LDA predicts that CsSnCl3 in I4/mcm has a volume per atom of 31.4 A^3/atom. As measured, CsSnCl3 (Pm-3m) has a volume of 33.35 Å³/atom (diffraction).

rSCAN predicts that tetragonal Rh₅Pt in No. 123 has a volume per atom of 14.0 A^3/atom.

SG4 gives Sr3BiBr3 in Pm-3m a volume per atom of 37.7 A^3/atom.

PBEsol predicts that tetragonal CaYSe₂ in No. 123 has a volume per atom of 23.8 A^3/atom.

PET-OMat-S (machine-learned potential) predicts that hexagonal TiNiSn (titanium nickel stannide) in No. 194 has a volume per atom of 16.0 A^3/atom. Measurements on TiNiSn (F-43m) find a volume of 17.47 Å³/atom (diffraction).

N12 gives tetragonal NaCaBN₂ in No. 119 a volume per atom of 17.3 A^3/atom.

r²SCAN predicts that monoclinic GeSi₅ in No. 12 has a volume per atom of 20.5 A^3/atom.

PBEsol predicts that rhombohedral In₅Ga₃P₈ in No. 160 has a volume per atom of 23.4 A^3/atom.

r²SCAN gives tetragonal Cu₂Se (dicopper selenide) in No. 96 a volume per atom of 16.3 A^3/atom. When Cu2Se (F-43m) is measured, the volume is 16.60 Å³/atom (diffraction).

PET-MAD-S 1.6 (machine-learned potential) predicts that K4HClBr2 in P2/m (+2.25% biaxial strain in the (001) plane) has a volume per atom of 32.6 A^3/atom.

PBEsol gives AgCuHgPbTe4 in I-4 a volume per atom of 31.9 A^3/atom.

BEEF-vdW predicts that Ta2O5 in Pmmn (at 20 GPa) has a volume per atom of 13.1 A^3/atom. In experiments on Ta2O5 (Pmmm) at ambient pressure, the volume is 12.73 Å³/atom (diffraction).